[r2SCAN meta-GGA] calcium uranium oxide CaU4O13 (space group P-1): ρ_calc = 7.10 g/cm³, cohesive energy Ec = 6.63 eV per atom
[r2SCAN meta-GGA] Rh4Pt4In2P (space group P4/mmm): mean atomic volume = 15.4 Å³/atom
[r²SCAN+U] rubidium manganese fluoride Rb2Mn3F12 (space group R-3m) (remark: the magnetic order is undecided): highest magnetic moment on any atom = 4.14 μB, saturation magnetization = 0.48 T, lowest energy among non-FM spin configurations, referenced to FM = 0.0 meV per magnetic atom
[r²SCAN+rVV10] ordered Mg0.25Cd0.25Zn0.5Te (space group I-4): mean atomic volume = 30.9 Å³/atom
[DFT (PBEsol)] MgFeSiO4 (space group Imm2): mean atomic volume = 9.6 Å³/atom
[r²SCAN+rVV10] cesium sodium lead chloride Cs2NaPbCl6 (space group Fm-3m) (remark: the magnetic order is undecided): highest magnetic moment on any atom = 0.16 μB, saturation magnetization = 0.00 T, magnitude of the spin polarization at the Fermi level = 0.0 %, lowest energy among non-FM spin configurations, referenced to FM = -2.4 meV per magnetic atom
[a study of an altermagnet's splitting in HSE06 (with r²SCAN+U's k-mesh correction)] samarium molybdenum oxide SmMoO3 (space group Pnma) (remark: from a coarse k-mesh): average altermagnetic spin splitting (HSE06) = 0.018 eV
[r²SCAN+rVV10] potassium cadmium arsenide KCd4As3 (space group P4/mmm): mean atomic volume = 25.9 Å³/atom [experiment: KCd4As3 (R-3m): volume = 25.91 Å³/atom (200 K, diffraction)]
[r2SCAN meta-GGA] magnesium molybdenum rhodium hydride Mg3MoRhH15 (space group R3), spin-paired calculation: mean atomic volume = 8.4 Å³/atom
[HSE06 hybrid DFT] rubidium telluride Rb2Te2 (space group P2/m): calculated lowest direct bandgap = 1.32 eV
[r2SCAN meta-GGA] rubidium aluminum telluride RbAlTe2 (space group I-4m2): ρ_calc = 4.39 g/cm³, decomposition energy ΔEd (compound minus competing phases) = 73 meV/atom, cohesive energy Ec = 3.14 eV per atom
[an optimally tuned hybrid (PBE-based, with a spin-orbit correction)] cadmium tin sulfide Cd2SnS4 (space group Imma): calculated Eg^dir − Eg (optimally tuned hybrid) = 0.12 eV
[r2SCAN meta-GGA] calcium nickel boride CaNi4B (space group P6/mmm), element: H: average binding energy per inserted H atom = 0.50 eV
[r²SCAN+U] NaTiMoO4 (space group P2/m): formation energy = -2.52 eV per atom
[r²SCAN+D4] gallium tribromide (space group P21/c): ρ_calc = 3.93 g/cm³, decomposition energy ΔEd (compound minus competing phases) = -201 meV/atom [experiment: GaBr3 (orthorhombic): density = 3.69 g/cm³ (298 K)]
[r2SCAN meta-GGA] Li3MgB2C2 (space group P3m1): mean atomic volume = 10.1 Å³/atom
[r2SCAN meta-GGA] rubidium lanthanum titanium oxide RbLaTiO4 (space group P4/nmm): ρ_calc = 5.38 g/cm³, decomposition energy ΔEd (compound minus competing phases) = -8 meV/atom, cohesive energy Ec = 6.19 eV per atom
[HSE06 hybrid DFT] calcium zirconium nitride CaZrN2 (space group R-3m): calculated VBM–CBM gap = 1.40 eV
[r2SCAN meta-GGA] rubidium manganese chromium sulfide RbMnCrS2 (space group Cmme): ρ_calc = 3.84 g/cm³, decomposition energy ΔEd (compound minus competing phases) = 23 meV/atom, cohesive energy Ec = 3.77 eV per atom
[r2SCAN meta-GGA] Ni2SbTe2 (space group P63/mmc): ρ_calc = 7.56 g/cm³, decomposition energy ΔEd (compound minus competing phases) = -36 meV/atom, cohesive energy Ec = 3.55 eV per atom, DOS at the Fermi level = 0.44 per eV per atom
[HSEsol] cesium copper telluride CsCuTe (space group Cmcm): formation energy = -0.66 eV per atom
[r2SCAN meta-GGA] rubidium potassium rhodium oxide Rb2K2RhO4 (space group C2/m): magnetic moment per atom = 0.00 μB per atom
[r²SCAN+rVV10] Cs3TeBr (space group Cmcm): ρ_calc = 3.78 g/cm³, decomposition energy ΔEd (compound minus competing phases) = 68 meV/atom, cohesive energy Ec = 2.77 eV per atom
[vdW-DF3-opt2] Mg4O3F2 (space group P-3m1): calculated band gap Eg of an isolated single layer = 4.98 eV